Calculated properties

We ran DFT (PBEsol) on NbTiC2 (space group P4/mmm) and found that its mean density of states in a window of roughly ±0.2 eV centred on EF is 0.326 states/eV per atom and its avg. Fermi velocity vF is 6.322 10⁵ m/s. When La3In4Ge (space group I4/mcm) (+0.75% biaxial strain in the (110) plane) is calculated with DFT (PBEsol), the ε⊥ (normal to the (110) plane) is -1.028 %. When Pd4Au3Ag (space group C2/m) is calculated with EAM (force field), the K0 is 168 GPa. When ordered Ga0.625Al0.375N (space group P3m1) (-0.5% uniaxial strain along [1-100]) is calculated with DFT (PBEsol), the directional harmonic mean hole mass ⟨1/mh*⟩⁻¹ is 0.676 m0, the energy relative to the unstrained structure is 0.272 meV/atom and the σ (uniaxial, tension positive) is -1.502 GPa. We ran DFT (PBE) on Mg14CuCoO16 (space group P4/mmm) (-3% biaxial strain in the (001) plane) and found that its largest on-site spin moment is 0.609 μB. We ran r2SCAN meta-GGA on IrNi3Si4 (space group Pm) (+1.5% biaxial strain in the (010) plane) and found that its mean density of states in a window of roughly ±0.2 eV centred on EF is 0.255 states/eV per atom, its energy relative to the unstrained structure is 2.522 meV/atom and its mean biaxial stress (tension positive) is 2.143 GPa. When Li2Au3Cl6 (space group C2/m) is calculated with DFT (PBE) (remark: doubtful), the c-axis length is 10.05 angstrom, the average nearest-neighbour interatomic distance is 2.386 angstrom, the shortest bond length from Au to its first coordination sphere is 2.355 angstrom and the longest Au–neighbour distance in the first coordination sphere is 2.480 angstrom. When ordered Ge0.75Si0.25 (space group R3m) (-3% biaxial strain in the (10-10) plane) is calculated with GFN1-xTB (tight binding), the energy relative to the unstrained structure is 19.02 meV/atom and the mean biaxial stress (tension positive) is -4.292 GPa. We ran HSE06@PBE on InGaAlN3 (space group Cm) (+1.2% biaxial strain in the (010) plane) and found that its computed E_gap is 2.06 eV. We ran DFT-LDA on SrNbSbS6 (space group P312) (+3% uniaxial strain along [0001]) (remark: doubtful) and found that its mean density of states in a window of roughly ±0.2 eV centred on EF is 0.077 states/eV per atom. When CuPt-ordered InAs0.5Sb0.5 (+0.5% biaxial strain in the (10-10) plane) is calculated with CHGNet 0.3.0 (machine-learned potential), the V/N is 32.7 Å3/atom. We ran r²SCAN+rVV10 on rorisite (CaFCl) (space group P4/nmm) (at 5 GPa) and found that its V/N is 15.8 Å3/atom. Experimentally, CaFCl (P4/nmm) at ambient pressure has a volume of 17.23 Å³/atom (diffraction). When rhombohedral Al4C3 (+2.4% uniaxial strain along [1-100], other dimensions held) is calculated with DFT (PBE), the directional harmonic mean hole mass ⟨1/mh*⟩⁻¹ is 0.681 m0, the energy relative to the unstrained structure is 6.376 meV/atom and the σ (uniaxial, tension positive) is 7.182 GPa. When InGaAl4N6 (space group P3m1) is calculated with r²SCAN+rVV10, the computed E_gap is 1.83 eV. When Si3GeP4SeO (space group P1) is calculated with DFT-LDA (remark: doubtful), the directional harmonic mean hole mass ⟨1/mh*⟩⁻¹ is 0.264 m0. We ran r2SCAN meta-GGA on Zr3TiO6Te2 (space group Pm) (-0.8% biaxial strain in the (010) plane) and found that its V/N is 16.6 Å3/atom.